DFT results

Task: estimate the DFT (r2SCAN) result for a Ge_{O} center in Ca₄IrO₆ [No. 167] (1 in 24).
Answer: unit cell dimension a 9.236 angstrom, c-axis length 11.46 angstrom, average distance from the impurity site to its closest neighbour 1.854 angstrom and relative change in volume per atom 2.817 %

Q: What does DFT (r2SCAN) give for a Ca_{Na} center in NaGaSi [No. 164] (1 in 18)?
A: The unit cell dimension a is 4.091 angstrom, the c-axis length is 9.370 angstrom, the avg. dopant–NN distance (12 neighbors) is 3.296 angstrom and the relative change in volume per atom is -0.152 %.

Task: estimate the DFT (r2SCAN) result for a Ru_{Fe} center (6-fold site) in La₂Fe₃ [No. 164] (1 in 18).
Answer: unit cell dimension a 4.149 angstrom, c-axis length 8.193 angstrom, avg. dopant–NN distance (6 neighbors) 2.484 angstrom and relative change in volume per atom 1.322 %

Q: What does DFT (r2SCAN) give for an In_{Sr} center in cubic double perovskite strontium aluminum tantalate (25% In)?
A: The unit cell dimension a is 7.780 angstrom, the avg. dopant–NN distance (12 neighbors) is 2.775 angstrom and the relative change in volume per atom is -0.277 %.

Task: estimate the DFT (r2SCAN) result for Ge substituting for P (8-fold site) in Sr3Cd2P4 [C2/m] (1 in 16).
Answer: unit cell dimension a 16.15 angstrom, unit cell dimension b 4.343 angstrom, c-axis length 6.955 angstrom, average distance from the impurity site to its closest neighbour 2.352 angstrom and relative change in volume per atom 0.734 %

Task: estimate the DFT (r2SCAN) result for Zn8AgSe9 [R3m] (far pair).
Answer: unit cell dimension a 12.02 angstrom, c-axis length 19.93 angstrom and minimum Ag–Ag separation 6.675 angstrom

Task: estimate the DFT (r2SCAN) result for P substituting for O (next to 2 Ir and 1 Mg) in MgIrO4 [Pnc2] (1 in 16).
Answer: unit cell dimension a 5.205 angstrom, unit cell dimension b 4.493 angstrom, c-axis length 5.645 angstrom, avg. dopant–NN distance (3 neighbors) 1.986 angstrom and relative change in volume per atom 3.915 %

Q: What does DFT (r2SCAN) give for HfZrGe2O8 [Pm]?
A: The unit cell dimension a is 4.603 angstrom, the unit cell dimension b is 3.082 angstrom and the c-axis length is 9.302 angstrom.

Task: estimate the r2SCAN+D3(BJ) result for Sn substituting for Ga (site 4 of 5) in In3Ga5Se8 [P3m1] (1 in 15).
Answer: unit cell dimension a 3.877 angstrom, c-axis length 32.80 angstrom, avg. dopant–NN distance (4 neighbors) 2.716 angstrom and relative change in volume per atom 1.311 %

Q: What does DFT (r2SCAN) give for Sr substituting for K (site 2 of 2) in K2NaSbCl6 [R3] (1 in 8)?
A: The unit cell dimension a is 7.458 angstrom, the c-axis length is 18.62 angstrom, the avg. dopant–NN distance (6 neighbors) is 2.935 angstrom and the relative change in volume per atom is 1.431 %.

Task: estimate the DFT (r2SCAN) result for Al substituting for Sn (site 2 of 3) in Sn3SbBi3 [P-1] (8.33% Al).
Answer: unit cell dimension a 7.072 angstrom, unit cell dimension b 6.967 angstrom, c-axis length 9.338 angstrom, avg. dopant–NN distance (6 neighbors) 2.978 angstrom and relative change in volume per atom -1.160 %

Q: What does DFT (r2SCAN) give for PtCu2Al [C2/m]?
A: The unit cell dimension a is 9.075 angstrom, the unit cell dimension b is 2.781 angstrom, the c-axis length is 4.319 angstrom, the crystallographic density Dx is 11.07 g/cc, the average nearest-neighbor distance is 2.560 angstrom and the cell angle beta (conventional cell) is 106.1 °.

Experiment gives CuInS2 (P-4m2) a = 3.932, c = 5.498 Å (single crystal, single-crystal X-ray diffraction).
Task: estimate the DFT (r2SCAN) result for CuAu-ordered CuInS2 [P-4m2].
Answer: unit cell dimension a 3.932 angstrom and c-axis length 5.488 angstrom

Task: estimate the DFT (r2SCAN) result for La substituting for Sr in BaSrS2O8 [P-3m1] (25% La).
Answer: unit cell dimension a 5.395 angstrom, c-axis length 8.128 angstrom, avg. dopant–NN distance (6 neighbors) 2.500 angstrom and relative change in volume per atom 0.067 %

Q: What does DFT (r2SCAN) give for Pb substituting for Sn (next to 6 Sn) in Ba3Sn8Bi [P3m1] (12.5% Pb)?
A: The unit cell dimension a is 6.527 angstrom, the c-axis length is 10.87 angstrom, the avg. dopant–NN distance (6 neighbors) is 3.310 angstrom and the relative change in volume per atom is 1.556 %.

Q: What does DFT (r2SCAN) give for a sheet of BSe?
A: The unit cell dimension a is 3.244 angstrom and the vertical distance between the top and bottom atoms is 3.582 angstrom.

Task: estimate the DFT (r2SCAN) result for a Pd_{Pt} center (site 1 of 4) in Pt₂Cu [No. 156] (1 in 24).
Answer: unit cell dimension a 5.445 angstrom, c-axis length 6.640 angstrom, avg. dopant–NN distance (12 neighbors) 2.739 angstrom and relative change in volume per atom -0.123 %

Q: What does DFT (r2SCAN) give for Fe substituting for Ru (next to 2 Al, 2 Rh, 4 Ru and 6 Ti) in Ti2Ru3RhAl2 [Pmm2] (1 in 12)?
A: The unit cell dimension a is 3.034 angstrom, the unit cell dimension b is 4.258 angstrom, the c-axis length is 8.518 angstrom, the avg. dopant–NN distance (14 neighbors) is 2.777 angstrom and the relative change in volume per atom is -0.704 %.

Task: estimate the DFT (r2SCAN) result for Cd substituting for Ga in Li8Rh4AlGa3 [P-43m] (1 in 6).
Answer: unit cell dimension a 5.984 angstrom, avg. dopant–NN distance (8 neighbors) 2.682 angstrom and relative change in volume per atom 2.032 %

Task: estimate the DFT (r2SCAN) result for a Br_{S} center in Cu₂InAlSSe₃ [No. 1] (1 in 4).
Answer: unit cell dimension a 5.652 angstrom, unit cell dimension b 5.674 angstrom, c-axis length 6.964 angstrom, avg. dopant–NN distance (4 neighbors) 2.756 angstrom and relative change in volume per atom 2.915 %

Task: estimate the DFT (r2SCAN) result for WCo3Al2 [P4/mmm].
Answer: unit cell dimension a 2.740 angstrom, c-axis length 9.372 angstrom, crystallographic density Dx 9.783 g/cc, average nearest-neighbor distance 2.459 angstrom and min. internuclear distance 2.423 angstrom

Experiment gives MoGe2 (β, MoSi2 type, I4/mmm) a density of 8.91 g/cm³ (X-ray).
Q: What does DFT (r2SCAN) give for molybdenum digermanide [No. 180]?
A: The unit cell dimension a is 4.806 angstrom, the c-axis length is 6.764 angstrom, the crystallographic density Dx is 8.882 g/cc, the average nearest-neighbor distance is 2.647 angstrom and the min. internuclear distance is 2.647 angstrom.

Task: estimate the DFT (r2SCAN) result for a Sb_{Ge} center in L12 Fe₃Ge (1 in 8).
Answer: unit cell dimension a 3.688 angstrom, avg. dopant–NN distance (12 neighbors) 2.658 angstrom and relative change in volume per atom 1.801 %

Q: What does DFT (r2SCAN) give for Ti₄Ir₂₇Rh [No. 65]?
A: The unit cell dimension a is 10.87 angstrom, the unit cell dimension b is 10.88 angstrom and the c-axis length is 7.690 angstrom.

Task: estimate the DFT (r2SCAN) result for Pd₁₂Au₃Bi [No. 123].
Answer: unit cell dimension a 4.015 angstrom and c-axis length 15.82 angstrom

Q: What does DFT (r2SCAN) give for Ag substituting for Pd (site 1 of 2) in Sr8Pd5Au [I-4] (5% Ag)?
A: The unit cell dimension a is 9.458 angstrom, the c-axis length is 9.395 angstrom, the avg. dopant–NN distance (8 neighbors) is 3.348 angstrom and the relative change in volume per atom is 0.741 %.

Task: estimate the DFT (r2SCAN) result for Bi substituting for Cd (site 2 of 2) in BeCd3O4 [Pmn21] (1 in 12).
Answer: unit cell dimension a 6.696 angstrom, unit cell dimension b 5.911 angstrom, c-axis length 5.415 angstrom, avg. dopant–NN distance (4 neighbors) 2.245 angstrom and relative change in volume per atom 1.652 %

Q: What does DFT (r2SCAN) give for a Ta_{Nb} center in Nb₂VAu [No. 123] (25% Ta)?
A: The unit cell dimension a is 3.241 angstrom, the c-axis length is 6.358 angstrom, the avg. dopant–NN distance (14 neighbors) is 2.973 angstrom and the relative change in volume per atom is -0.136 %.

Task: estimate the DFT (r2SCAN) result for a Zn_{Ga} center in MAX-phase niobium gallium carbide (1 in 8).
Answer: unit cell dimension a 3.138 angstrom, c-axis length 13.57 angstrom, avg. dopant–NN distance (12 neighbors) 2.987 angstrom and relative change in volume per atom 0.059 %

Q: What does DFT-PBEsol give for a Sn_{In} center (site 1 of 2) in FeRh₄ZnIn₂ [No. 123] (12.5% Sn)?
A: The unit cell dimension a is 4.363 angstrom, the c-axis length is 6.169 angstrom, the avg. dopant–NN distance (8 neighbors) is 2.654 angstrom and the relative change in volume per atom is 0.084 %.

Task: estimate the DFT (r2SCAN) result for a Si_{Zn} center in zinc tin antimonide [No. 122] (1 in 8) (remark: doubtful: the k-mesh, or the interpolation on it, may be too coarse).
Answer: unit cell dimension a 6.432 angstrom, c-axis length 12.37 angstrom and relative change in volume per atom 1.094 %

Q: What does DFT (r2SCAN) give for a Cd_{Hf} center (4-fold site) in Hf₃Ge₂ [No. 127] (1 in 18)?
A: The unit cell dimension a is 7.106 angstrom, the c-axis length is 3.711 angstrom, the avg. dopant–NN distance (4 neighbors) is 2.840 angstrom and the relative change in volume per atom is -0.066 %.